Simulation summary

1T-MnO₂ was studied in r²SCAN+rVV10 (remark: without LO-TO splitting), where its top zone-centre optical mode equals 619 cm^-1. In experiments on MnO2 (lambda, delithiated spinel, Fd-3m), the highest zone-centre phonon is 640 cm⁻¹ (powder, ex situ Raman mapping).
Pb₂Zn₂AsP₂Sb [C2, no. 5] was studied in PBEsol, where its density of states N(E) averaged over approximately E_F ± 0.2 eV equals 0.078 states/eV per atom, its isotropic shear modulus μ (Hill approximation) equals 25.50 GPa, its Hill-averaged Young's modulus equals 66.31 GPa, its isotropic Poisson ratio (VRH) equals 0.300, its longitudinal wave speed c_L in a polycrystal equals 3.746 km/s and its speed of sound (shear waves, polycrystal) equals 2.001 km/s.
Within PBEsol, Nb₂SrBa₃O₉ [P3̄m1, no. 164] (+1% uniaxial strain along [11-20]) is found to have an energy relative to the unstrained structure of 0.715 meV atom⁻¹ and a uniaxial stress (+ tensile, − compressive) of 1.476 GPa.
MnLaAs [P4/nmm, no. 129] was studied in PBEsol+DMFT, where its calculated VBM–CBM gap equals 0.00 eV.
MnSr₂O₂Cl₂ [I4/mmm, no. 139] was studied in LDA (remark: doubtful: it includes the strain energy of another functional's geometry), where its formation energy per atom equals -2.63 eV/atom.
Al₅IrTi [P4/mmm, no. 123] was studied in PBEsol, where its resistivity ρ at 300 K equals 20.9 micro-ohm cm.
Within r²SCAN, CsRbNa2TiTe4 [P2] is found to have a volume per atom of 42.6 Å³/atom.
ZnGa2Se2Te2 [P1] was studied in PET-MAD-S 1.6+D3(BJ) (machine-learned potential), where its isotropic shear modulus μ (Hill approximation) equals 25.25 GPa, its Hill-averaged Young's modulus equals 62.47 GPa, its highest Γ-point phonon frequency of the simulation cell equals 239.5 cm^-1, its isotropic Poisson ratio (VRH) equals 0.237, its longitudinal wave speed c_L in a polycrystal equals 3.661 km/s and its speed of sound (shear waves, polycrystal) equals 2.149 km/s.
Within r²SCAN, In3Al2P4Sb [Imm2] (-1.6% uniaxial strain along [100]) (remark: without LO-TO splitting) is found to have a top zone-centre optical mode of 417 cm^-1.
GaHg₂CuTe₂SeS [P1, no. 1] was studied in r²SCAN, where its mean bond length at the Se site for 4-fold coordination equals 2.574 angstrom.
Al3BSbAs3 [Amm2] was studied in PBEsol, where its formation energy per atom equals -0.15 eV/atom.
Ga₂Rh₃Nb [P4/mmm, no. 123] was studied in SevenNet-0 (machine-learned potential) (remark: without LO-TO splitting), where its top zone-centre optical mode equals 237 cm^-1.
Within PBEsol+U, TiNa₂O₃ [C2/c, no. 15] is found to have a calculated VBM–CBM gap of 3.98 eV.
Within revM06, GaAl3N2P2 [Pm] (+4.5% uniaxial strain along [001], other dimensions held) is found to have a calculated minimum direct energy gap of 2.909 eV.
ZnGa2STe2Se [P1] (+0.8% biaxial strain in the (100) plane) was studied in PBEsol (remark: doubtful), where its static ε_r equals 12.3.
HfAgCsF₆ [P312, no. 149] (+6.75% shear strain between [1-100] and [11-20]) was studied in PBEsol, where its energy relative to the unstrained structure equals 1.367 meV atom⁻¹ and its shear stress σ_s equals 0.311 GPa.
HOF [P2₁2₁2₁, no. 19] (at 2 GPa) was studied in rVV10, where its minimum optical phonon frequency ω_min at the Γ point (imaginary modes negative) equals 92.36 cm^-1.
Within LDA, NiYSi₂ [R3̄m, no. 166] is found to have a volume per atom of 15.8 Å³/atom.
SrLiP [R3̄m, no. 166] was studied in HSE06, where its calculated VBM–CBM gap equals 2.05 eV.
Within PBEsol, Cu5Ag3 [Amm2] is found to have a bulk modulus of 142 GPa.
Sc6AlGaSi4 [C2/m] (-0.8% biaxial strain in the (001) plane) was studied in HSE06, where its volume per atom equals 18.4 Å³/atom.
Ca3AuN [Pm-3m] (+1.2% uniaxial strain along [001]) was studied in PET-MAD-S 1.6 (machine-learned potential) (remark: without LO-TO splitting), where its top zone-centre optical mode equals 349 cm^-1.
Within r²SCAN, Tl₃La₃S₃Te₂Se [Cm, no. 8] is found to have a volume per atom of 32.9 Å³/atom.
CSi₂ [C2/m, no. 12] was studied in GFN1-xTB (tight binding), where its volume per atom equals 14.4 Å³/atom.
Within PBEsol+DMFT, Mo₂WO₈ [P3̄m1, no. 164] is found to have a maximum dynamically screened moment of a d shell in the paramagnetic state of 0.100 μ_B, a largest instantaneous d-electron local moment of 1.592 μ_B and a quasiparticle mass enhancement 1/Z of 1.072.
SnMgN₂ [I4₁/amd, no. 141] was studied in PET-OMat-S (machine-learned potential), where its bulk modulus equals 146 GPa.
Sn₂Si₃Se₆ [C2, no. 5] was studied in WC, where its volume per atom equals 23.9 Å³/atom.
BiLaCaTe [R3m, no. 160] was studied in LAK (remark: doubtful: it includes the strain energy of another functional's geometry), where its formation energy per atom equals -1.37 eV/atom.
Within r²SCAN+D3(BJ), Sn₃HfS₃Se₅ [P3m1, no. 156] (remark: without LO-TO splitting) is found to have a top zone-centre optical mode of 329 cm^-1.
Ti₆CN₅ [P3̄1m, no. 162] was studied in PET-MAD-S 1.6 (machine-learned potential), where its minimum optical phonon frequency ω_min at the Γ point (imaginary modes negative) equals 227.4 cm^-1.
AgCd₂Fe [P4/mmm, no. 123] (+3% biaxial strain in the (001) plane) was studied in r²SCAN-L, where its total magnetic moment per atom equals 0.66 μ_B/atom.
Mg₂SrTeO₆ [R3̄, no. 148] was studied in r²SCAN+D4, where its calculated VBM–CBM gap equals 3.88 eV.